rock-salt gallium monophosphide / GGA-PBEsol (remark: doubtful: it includes the strain energy of another functional's geometry) / E − E$_{ZB}$ 341.0 meV atom⁻¹
rhombohedral elemental antimony [R-3m, #166], uniaxial strain ε = -0.75% along [1-100] / GGA-PBE / a-axis length 4.355 Å / c-axis lattice parameter 11.52 Å / density 6.379 g/cm3 / mean nearest-neighbor separation 2.944 Å / min. Sb–1NN distance 2.944 Å / longest Sb–X distance (X = first-shell neighbor) 3.420 Å [experiment: unstrained Sb (A7, R-3m): a = 4.307, c = 11.273 Å (299 K); unstrained Sb (hexagonal, R-3m): density = 6.69 g/cm³ (293 K)]
D022 niobium trialuminide [I4/mmm, #139] / GGA-PBEsol / a-axis length 3.823 Å / c-axis lattice parameter 8.568 Å / density 4.611 g/cm3 / mean nearest-neighbor separation 2.703 Å [experiment: a = 3.845, c = 8.601 Å (D0_22); NbAl3 (DO22, I4/mmm): density = 4.5 g/cm³ (approximate)]
TcW$_3$ [Pm-3n, #223] / MACE-MPA-0 (machine-learned potential) (remark: without LO-TO splitting) / highest-frequency Γ mode without LO–TO splitting 209 cm-1
SbTaF$_8$ [Cmmm, #65] / HSE06@PBE / calculated bandgap energy 4.1 eV
Li5TaO5 [C2/m], +0.8% uniaxial strain along [100] / HSE / calculated smallest direct gap 5.364 eV
Cu$_2$PN$_2$Br [P-6m2, #187] / DFT-LDA / density 6.535 g/cm3 / mean nearest-neighbor separation 2.116 Å / a-axis length 2.788 Å / c-axis lattice parameter 10.04 Å / average of the 6 shortest interatomic distances from the P site 1.989 Å
hexagonal diamond elemental silicon [P6$_3$/mmc, #194] / spline MEAM (force field) (remark: without LO-TO splitting) / highest-frequency Γ mode without LO–TO splitting 505 cm-1 [experiment: highest zone-centre phonon = 516 cm⁻¹ (4-layer polytype, powder, Raman at room temperature)]
ordered Mo$_{0.25}$W$_{0.75}$ [Fm-3m, #225], -2% isotropic strain within the (001) plane / GGA-PBEsol / energy difference ΔE with respect to the unstrained lattice 25.66 meV atom⁻¹ / avg. in-plane stress (+ = tension) -12.88 GPa
InGaO3 [I4/mcm], at 5 GPa / GGA-PBEsol / reciprocal of the direction-averaged inverse hole effective mass 0.906 m0
NiPt$_2$Co [R3m, #160] / GGA-PBEsol / formation energy per atom 0.0 eV/atom
LiBiOS [P4/nmm, #129] / vdW-DF-cx / G$_{VRH}$ 40.99 GPa / E$_{VRH}$ 103.3 GPa / elastic constant C$_{11}$ 144.7 GPa / elastic constant C$_{12}$ 62.78 GPa / elastic constant C$_{13}$ 43.53 GPa
MoSeTe, sheet / r²SCAN+rVV10 / ionization energy 5.2 eV
FeNi$_3$ [R-3m, #166] / revTPSS / calculated bandgap energy 0.0 eV
AlGaAsSb [R3m, #160], ε$_{biax}$ = +2% in the (0001) plane, all other strains zero / GGA-PBE / mean nearest-neighbor separation 2.572 Å / min. Ga–1NN distance 2.616 Å / longest Ga–X distance (X = first-shell neighbor) 2.708 Å
InBN2 [Cm] / r²SCAN / V/N 10 Å^3/atom
CoPt2Ni2Si4 [P3m1] / SevenNet-0 (machine-learned potential) / bulk modulus 184 GPa
VSeS [P-6m2, #187] / PBE+D3(BJ) / formation energy per atom -0.8 eV/atom
Nb$_3$VP$_4$ [Pmm2, #25] / PET-OMat-S (machine-learned potential) / bulk modulus 172 GPa
LaScO$_3$ [R3c, #161] / revPBE / calculated bandgap energy 4.3 eV [experiment: LaScO3 (Pnma): band gap = 6.0 eV (onset of optical conductivity)]
W$_3$S$_4$Se$_2$, two-dimensional crystal, uniaxially strained by -1.5% along a shortest lattice vector / GGA-PBE (remark: doubtful) / ionization energy 5.1 eV
InV$_3$O$_6$ [R3, #146], magnetic ordering: ferromagnetic / GGA-PBE / V/N 23 Å^3/atom
NbTaO$_5$ [C2/m, #12] / GGA-PBEsol (remark: doubtful: it includes the strain energy of another functional's geometry) / formation energy per atom -2.8 eV/atom
hexagonal WC [P-6m2], at 8 GPa / GGA-PBEsol / density of electronic states g(E) within roughly 0.2 eV on either side of the Fermi level 0.144 states/eV per atom / unscreened plasma energy averaged over polarisation directions 3.432 eV / basal-plane Drude plasma energy ħω_p 3.447 eV / unscreened plasma frequency along c 3.402 eV / ρ × λ (directional average) 23.92 10⁻¹⁶ Ω m² / (ρλ)_ab 22.94 10⁻¹⁶ Ω m²